Simulation summary

We ran r²SCAN+rVV10 on MoSeS (P-3m1) and found that its atomic volume is 19.5 A^3/atom.
When LaPd2Bi2 (P4/nmm) is calculated with DFT (r2SCAN), the atomic volume is 24.9 A^3/atom.
When NaAu(IO3)4 (P1) is calculated with DFT (r2SCAN), the atomic volume is 15.7 A^3/atom. Experiment gives it a volume of 15.52 Å³/atom (293 K, diffraction).
We ran DFT (r2SCAN) on Ti3N2H (R3m) and found that its atomic volume is 9.6 A^3/atom.
When LiCu2Si (Fm-3m) is calculated with DFT (r2SCAN), the atomic volume is 11.6 A^3/atom. In experiments on it, the volume is 12.04 Å³/atom (diffraction).
We ran DFT (r2SCAN) on ScNiC2 (P4/nmm) and found that its atomic volume is 10.2 A^3/atom.
When KIn(SeO4)2 (R-3) is calculated with DFT (r2SCAN), the atomic volume is 15.0 A^3/atom.
We ran r²SCAN+rVV10 on NdIrPt2Be2 (Cmmm) and found that its atomic volume is 15.0 A^3/atom.
We ran r²SCAN+D4 on AlNb(CN2)4 (P2/c) and found that its atomic volume is 13.3 A^3/atom.
When Ba5Ca3Nb9O27 (Cmm2) is calculated with DFT (r2SCAN), the atomic volume is 13.5 A^3/atom.
We ran DFT-PBE on YScRh2B4 (Pmn2_1) and found that its atomic volume is 12.0 A^3/atom.
We ran DFT (r2SCAN) on YbPd3H (Pm-3m) and found that its atomic volume is 13.9 A^3/atom.
When Ba2GaSiC6 (P-6m2) is calculated with DFT-PBEsol, the atomic volume is 16.2 A^3/atom.
When Be2ZrN2 (P-3m1) is calculated with r²SCAN+rVV10, the atomic volume is 8.5 A^3/atom.
We ran r²SCAN+rVV10 on Pd2HgTe (P-6m2) and found that its atomic volume is 20.4 A^3/atom.
We ran DFT (r2SCAN) on Au3NbSe4 (P-43m) and found that its atomic volume is 27.9 A^3/atom.